Task: estimate the SCAN result for MnAuPt6 in No. 225 (remark: not the ground state; doubtful).
Answer: near-Fermi-level density of states (DOS, window half-width ≈ 0.2 eV) 0.831 states/eV per atom

Q: What does HSE06 give for Ga2B2AsBi3 in C2?
A: The near-Fermi-level density of states (DOS, window half-width ≈ 0.2 eV) is 0.004 states/eV per atom.

Task: estimate the LDA result for WCr2 in Fd-3m.
Answer: near-Fermi-level density of states (DOS, window half-width ≈ 0.2 eV) 1.543 states/eV per atom

Task: estimate the r2SCAN result for B2 AlPt in No. 221.
Answer: near-Fermi-level density of states (DOS, window half-width ≈ 0.2 eV) 0.315 states/eV per atom and mean Fermi velocity ⟨v_F⟩ 9.986 10⁵ m/s

Task: estimate the r2SCAN+D3(BJ)-ATM result for Al2ZnPtLa in No. 107 (lattice fixed to that of SrPtZnAl2).
Answer: near-Fermi-level density of states (DOS, window half-width ≈ 0.2 eV) 0.530 states/eV per atom

Task: estimate the HSEsol result for Al3PtLa2 in No. 166 (pressurized to 0.5 GPa).
Answer: near-Fermi-level density of states (DOS, window half-width ≈ 0.2 eV) 0.427 states/eV per atom

Task: estimate the BLYP result for Au3Ba2Si in No. 25.
Answer: near-Fermi-level density of states (DOS, window half-width ≈ 0.2 eV) 0.569 states/eV per atom

Task: estimate the HSE06 result for Ti3AuN in Pm-3m (+2% biaxial strain in the (001) plane).
Answer: near-Fermi-level density of states (DOS, window half-width ≈ 0.2 eV) 0.357 states/eV per atom, spin polarization around the Fermi energy 29.83 %, maximum site-projected spin moment 0.462 μB, E_strained − E_unstrained -10.47 meV/atom and average in-plane stress (tensile positive) 3.975 GPa

Q: What does LAK give for InCu3 in No. 194?
A: The near-Fermi-level density of states (DOS, window half-width ≈ 0.2 eV) is 0.294 states/eV per atom.

Task: estimate the HSE06 result for BaNi2Si2N in I4/mmm.
Answer: near-Fermi-level density of states (DOS, window half-width ≈ 0.2 eV) 0.279 states/eV per atom, G_H 53.94 GPa, aggregate Young's modulus Y (VRH) 141.2 GPa, stiffness matrix element C11 163.0 GPa, stiffness matrix element C12 85.13 GPa and stiffness matrix element C13 100.0 GPa

Task: estimate the PBEsol result for cubic perovskite FeSrO3 in No. 221 (ε_biax = +3% in the (110) plane, all other strains zero).
Answer: near-Fermi-level density of states (DOS, window half-width ≈ 0.2 eV) 0.226 states/eV per atom, spin polarization around the Fermi energy -25.31 %, maximum site-projected spin moment 2.782 μB, E_strained − E_unstrained 24.23 meV/atom and average in-plane stress (tensile positive) 11.04 GPa
In experiments on FeSrO3 (Pm-3m), the ordered moment is 2.96 μB (for Fe, at 2 K, by neutron diffraction, on a single crystal).

Q: What does optB88-vdW give for delafossite CoPdO2 in No. 166?
A: The near-Fermi-level density of states (DOS, window half-width ≈ 0.2 eV) is 0.180 states/eV per atom and the mean Fermi velocity ⟨v_F⟩ is 4.804 10⁵ m/s.

Task: estimate the HSE06 result for Ta2SrBaO6 in No. 123 (shear strain of +2.4% between the [001] and [110] directions).
Answer: near-Fermi-level density of states (DOS, window half-width ≈ 0.2 eV) 0.210 states/eV per atom, E_strained − E_unstrained 1.442 meV/atom and shear stress 1.482 GPa

Task: estimate the PBEsol result for HfPdCuGa2 in I-4m2.
Answer: near-Fermi-level density of states (DOS, window half-width ≈ 0.2 eV) 0.669 states/eV per atom

Task: estimate the HSE06 result for V7Ru in Im-3m.
Answer: near-Fermi-level density of states (DOS, window half-width ≈ 0.2 eV) 1.131 states/eV per atom

Task: estimate the AM05 result for GaRhSr in No. 129 (ε_biax = +1.5% in the (001) plane, all other strains zero).
Answer: near-Fermi-level density of states (DOS, window half-width ≈ 0.2 eV) 0.293 states/eV per atom, E_strained − E_unstrained 4.402 meV/atom and average in-plane stress (tensile positive) 2.128 GPa

Task: estimate the LDA result for GaCdAsO in No. 160.
Answer: near-Fermi-level density of states (DOS, window half-width ≈ 0.2 eV) 0.106 states/eV per atom

Q: What does mBEEF give for ZnSbAs in No. 156?
A: The near-Fermi-level density of states (DOS, window half-width ≈ 0.2 eV) is 0.361 states/eV per atom and the mean Fermi velocity ⟨v_F⟩ is 9.538 10⁵ m/s.

Task: estimate the PBEsol result for TiNiSn in P63/mmc.
Answer: near-Fermi-level density of states (DOS, window half-width ≈ 0.2 eV) 0.922 states/eV per atom, polarization-averaged intraband plasma energy 4.185 eV, ω_p (basal plane) 2.568 eV, unscreened plasma frequency along c 6.273 eV, orientationally averaged ρλ figure of merit 9.298 10⁻¹⁶ Ω m² and ρλ perpendicular to the c-axis 25.99 10⁻¹⁶ Ω m²

Task: estimate the PBEsol result for TiNbSiGe3 in No. 5.
Answer: near-Fermi-level density of states (DOS, window half-width ≈ 0.2 eV) 0.323 states/eV per atom, G_H 108.0 GPa, aggregate Young's modulus Y (VRH) 260.5 GPa, polarization-averaged intraband plasma energy 4.186 eV, orientationally averaged ρλ figure of merit 19.34 10⁻¹⁶ Ω m² and Poisson's ratio (Voigt–Reuss–Hill average) 0.206

Task: estimate the r2SCAN result for Au4Cu in I4/mmm.
Answer: near-Fermi-level density of states (DOS, window half-width ≈ 0.2 eV) 0.261 states/eV per atom

Q: What does r2SCAN+SOC give for In2Ga3As3Bi2 in No. 160?
A: The near-Fermi-level density of states (DOS, window half-width ≈ 0.2 eV) is 0.100 states/eV per atom.

Task: estimate the LDA result for Hf2N in No. 141.
Answer: near-Fermi-level density of states (DOS, window half-width ≈ 0.2 eV) 0.427 states/eV per atom

Q: What does WC give for Sn2Ag in No. 225 (ε_biax = +1.6% in the (111) plane, all other strains zero) (remark: doubtful)?
A: The near-Fermi-level density of states (DOS, window half-width ≈ 0.2 eV) is 0.561 states/eV per atom and the mean Fermi velocity ⟨v_F⟩ is 10.00 10⁵ m/s.